Simulation summary

Calculations on hexagonal Y2O2S in P-3m1 with DFT-HSE06 yield a computed least direct gap of 4.38 eV, a computed band gap with spin-orbit coupling of 4.08 eV, a density of 4.92 g/cm³ and an energy above competing phases of -96 meV/atom. When Y2O2S (P-3m1) is measured, the band gap is 4.6 eV and the density is 4.86 g/cm³. With DFT-r2SCAN, we obtain for trigonal Y<sub>2</sub>ScN<sub>3</sub> in No. 164 a computed least direct gap of 1.04 eV. Calculations on Ti6Al2O in Fm-3m with DFT-HSE06 yield a computed least direct gap of 0.32 eV. Calculations on tetragonal Hg<sub>2</sub>Cd<sub>2</sub>ZnTe<sub>5</sub> in No. 119 with DFT-HSE06 yield a computed least direct gap of 0.81 eV. Calculations on orthorhombic Tb<sub>3</sub>CoO<sub>6</sub> in No. 36 with DFT-HSE06 (remark: 4f levels left out) yield a computed least direct gap of 3.29 eV. With DFT-HSE06, we obtain for rhombohedral MgHfO<sub>3</sub> in No. 161 a computed least direct gap of 6.93 eV, a computed band gap with spin-orbit coupling of 6.89 eV, a density of 7.32 g/cm³ and an energy above competing phases of 29 meV/atom. With DFT-HSE06, we obtain for orthorhombic Au<sub>2</sub>SiO<sub>3</sub> in No. 19 a computed least direct gap of 2.15 eV and a computed band gap with spin-orbit coupling of 1.63 eV. With DFT-HSE06, we obtain for monoclinic GdHCl<sub>2</sub> in No. 11 a computed least direct gap of 4.55 eV.